Computed values

Crystal & Space group & Theory & Remark & Result & experimental value \\
\hline
wurtzite ZnS & P6$_{3}$mc & RPBE & of the electrons alone, at long wavelengths & optical refractive index 2.39; Δn 0.0219 & ZnS (sphalerite, F-43m): refractive index 2.35 (at 589 nm); ZnS (wurtzite, P63mc): size of the birefringence 0.004 (single crystal, at 1400 nm) \\
A15 IrTi$_{3}$ & - & AM05 & - & mean atomic volume 15.2 Å³ per atom & volume 15.71 Å³/atom (diffraction) \\
thenardite (Na$_{2}$SO$_{4}$) & Fddd & DFT (LDA) & - & unit cell dimension a 5.753 Å; b-axis lattice constant 9.540 Å; cell parameter along the c axis 12.058 Å & a = 5.868, b = 9.829, c = 12.302 Å (diffraction, on the paper's own axes) \\
P-phase NbNaO$_{3}$ & Pbcm & HSEsol & - & calculated electronic band gap 3.81 eV & band gap 3.45 eV (orthorhombic perovskite) \\
NaSb & P21/c & BLYP & - & mean atomic volume 32.4 Å³ per atom & volume 29.80 Å³/atom (diffraction) \\
chalcopyrite GaCuS$_{2}$ & I-42d & r²SCAN+rVV10 & - & mean atomic volume 18.4 Å³ per atom & volume 18.72 Å³/atom (diffraction) \\
Nb & - & SCAN & - & unit cell dimension a 3.297 Å & a = 3.302 Å \\
TlTiO(PO4) & Pna21 & DFT (LDA) & - & calculated E$_{g}$^dir 2.75 eV & - \\
rock-salt BaTe & Fm-3m & B3LYP & - & unit cell dimension a 7.158 Å & a = 6.986 Å (NaCl type) \\
Hg$_{6}$Cs$_{2}$S$_{7}$ & P4$_{2}$nm & RPBE & - & mean atomic volume 31.4 Å³ per atom & volume 27.62 Å³/atom (215 K, diffraction) \\
Ag5IO6 & R-3c & DFT-PBEsol & - & formation energy per atom -0.19 eV per atom & - \\
hcp Zn & P6$_{3}$/mmc & revTPSS & without LO-TO splitting & top zone-centre optical mode 186 cm⁻¹ & highest zone-centre phonon 4.57 THz, or 152 cm⁻¹ (hcp, 80 K, Γ3+ mode) \\
B35 FeGe & - & BLYP & - & mean atomic volume 15.2 Å³ per atom & FeGe (P213): volume 12.89 Å³/atom (diffraction) \\
Heusler Rh2MnGe & Fm-3m & RPBE & - & Rh spin moment 0.00 μB; Mn spin moment 3.66 μB & - \\
Nd3Ga3Ge2O10S3 & P-62c & HSEsol & - & mean atomic volume 14.9 Å³ per atom & - \\
NaCl-type YbTe & - & OFR2 & the same as its TO mode, since it is a metal in this method & wavenumber of the LO mode at the zone centre 125 cm⁻¹ & zone-centre LO phonon 145 cm⁻¹ (IR) \\